Simulation summary

HgZnS2 in Cm / Stillinger-Weber (force field) / shear modulus (Hill average) 24.53 GPa / Young's modulus (Hill average) 66.61 GPa
strontium oxide (SrO) in P6₃/mmc, hexagonal, B4-type starting model / GGA-PBEsol / energy relative to the rocksalt structure 73.78 meV/atom
HgZnSeTe in R3m, rhombohedral / Stillinger-Weber (force field) / shear modulus (Hill average) 19.12 GPa / Young's modulus (Hill average) 51.44 GPa / elastic constant C11 77.15 GPa / elastic constant C12 41.49 GPa / elastic constant C13 42.46 GPa / elastic constant C33 94.36 GPa
AlGaPSb in Pm / GGA-PBEsol / mean distance from the Sb site to its 4 nearest neighbours 2.626 Å
ZrTa2TiSi4 in Pmm2 / PET-OMAD-S (machine-learned potential) (remark: doubtful: it relaxed to a cell whose proportions differ from the given one's by over 8%) / shear modulus (Hill average) 59.28 GPa / Young's modulus (Hill average) 156.7 GPa / Poisson's ratio (Hill average) 0.322 / longitudinal speed of sound in a polycrystal 5.318 km/s / transverse speed of sound in a polycrystal 2.725 km/s / elastic Debye temperature 361.1 K
GaAlSe₃ in Cm, monoclinic / GGA-PBEsol / density 5.020 g/cm³ / mean distance to the nearest neighbour 2.440 Å / lattice constant a 16.20 Å / lattice constant b 3.793 Å / lattice constant c 7.361 Å / β of the conventional cell 102.7 °
ZnInGe in F-43m, cubic / PET-OMAD-S (machine-learned potential) / energy of formation 0.18 eV/atom
Mn3WP2As2 in Pm, +1.2% biaxial strain in the (001) plane / r2SCAN meta-GGA / density of states within about 0.2 eV of the Fermi level 0.437 states/eV per atom / spin polarisation near the Fermi level 1.35 % / largest spin moment on one atom 2.614 μB
disilicon carbide (Si₂C) in P-3m1, trigonal / GFN1-xTB (tight binding) / density of states within about 0.2 eV of the Fermi level 0.585 states/eV per atom
BaPtGe in P2₁3, cubic / GGA-PBEsol / volume 25.6 Å³/atom; vs expt.: volume 25.59 Å³/atom (diffraction)
Co₃RhAl₄ in Im-3m, cubic, using the Ru₃RhAl₄ cell parameters / GGA-PBE / density of states within about 0.2 eV of the Fermi level 0.504 states/eV per atom / shear modulus (Hill average) 68.19 GPa / Young's modulus (Hill average) 168.9 GPa / elastic constant C11 168.6 GPa / elastic constant C12 77.47 GPa / elastic constant C44 89.37 GPa
TiVSi₄ in Amm2, orthorhombic, (010) in-plane biaxial strain of -1.2% / vdW-DF-cx / calculated band gap 0.00 eV